CHP$_{5}$O$_{3}$ (Cc) by rVV10 -> volume per atom 15 Å3/atom
MoP$_{2}$ (Cmc2$_{1}$), (001) plane strained biaxially by +1.6%, remaining dimensions unchanged by DFT-HSE06 -> computed VBM–CBM gap 0.0 eV; vs experiment: unstrained MoP2 (orthorhombic Cmc21): band gap = 0 eV (metallic, no gap)
Mg$_{2}$MnIBr$_{5}$ (Cm), opposite spins on successive (010) layers by DFT-HSE06 -> net spin moment 0.0 μB/atom
CoV$_{2}$Si$_{2}$ (P4/mbm) by DFT-r2SCAN -> E$_{f}$ -0.4 eV per atom
ordered Ge$_{0.8}$Sn$_{0.2}$Se$_{0.4}$Te$_{0.6}$ (R3m) by DFT-PBEsol -> volume per atom 25 Å3/atom
MnP-type NiSi (Pnma) by DFT (LDA) -> density of electronic states g(E) within roughly 0.2 eV on either side of the Fermi level 0.277 states/eV per atom
Ta2Ni3PdAu2 (Ibam), Ibam order with 25% unlike pairs by r2SCAN+rVV10 (remark: doubtful: it includes the strain energy of another functional's geometry) -> energy relative to the C222 ordering -34.27 meV/atom
SrNi2Ga2 (I4/mmm) by DFT-r2SCAN -> volume per atom 18 Å3/atom
BaAgSi$_{6}$ (P4/mmm) by DFT-PBEsol -> ρ 4.503 g/cc, mean nearest-neighbour distance 2.565 Å, a 4.712 Å, lattice constant c 6.871 Å, Si-site bond length averaged over the 5 nearest neighbours 2.549 Å
AuCl$_{3}$ (P2$_{1}$/c), (001) in-plane biaxial strain of +1% by HSE06@PBE -> computed direct band gap 2.579 eV
Ca$_{2}$ZrO$_{2}$Se$_{2}$ (I4/mmm) by DD-RSH-CAM+SOC -> computed VBM–CBM gap 3.3 eV
V$_{3}$Zn$_{2}$ (I4/mmm), +1% uniaxial deformation along [110] by DFT-r2SCAN -> average transverse strain -0.531 %
Cd2Sn2Sb3P (C2) by DFT-HSE06 -> average electron effective mass 0.03 mₑ
tetragonal SiS$_{2}$ by MS1 -> volume per atom 23 Å3/atom; vs experiment: volume = 21.34 Å³/atom (diffraction)
ordered SnW$_{0.5}$Mo$_{0.5}$S$_{4}$ (P3m1), -0.5% uniaxial deformation along [1$\bar{1}$00] by rev-vdW-DF2 (remark: doubtful: the cells may differ in a second way, such as a distortion that only some of them made, so their differences needn't come from the stated change) -> lattice constant c 24.36 Å, ρ 5.340 g/cc, mean nearest-neighbour distance 2.470 Å, average transverse strain 0.244 %
monoclinic CeNbO$_{4}$ by DFT-HSE06 (remark: doubtful) -> computed VBM–CBM gap 1.8 eV; vs experiment: band gap = 3.25 eV (monoclinic fergusonite, powder, 300 K, diffuse reflectance)